Computed values

We ran DFT-PBE on tetragonal F2 O1 Sb2 Sr2 Ti2 [I4/mmm] (+1.5% biaxial strain in the (001) plane) and found that its density of states within about 0.2 eV of the Fermi level is 0.412 states/eV per atom, its energy relative to the unstrained cell is 3.798 meV/atom and its mean in-plane stress, positive in tension is 2.109 GPa.
We ran PBE+D2 on rhombohedral Mo1 S1 Te1 [R3m] (at 1 GPa) and found that its volume is 20.8 Å³/atom.
In the lab, SiC (24-layer polytype, R3m) shows a volume of 10.37 Å³/atom (diffraction). We ran rev-vdW-DF2 on 4H-silicon carbide (started as P63mc (form 1)) and found that its volume is 10.4 Å³/atom.
When unstrained GaAs (F-43m) is measured, the band gap is 1.4 eV (300 K). We ran DFT-PBE on gallium(III) arsenide (-3% biaxial strain in the (001) plane) and found that its theoretical band gap is 0.26 eV.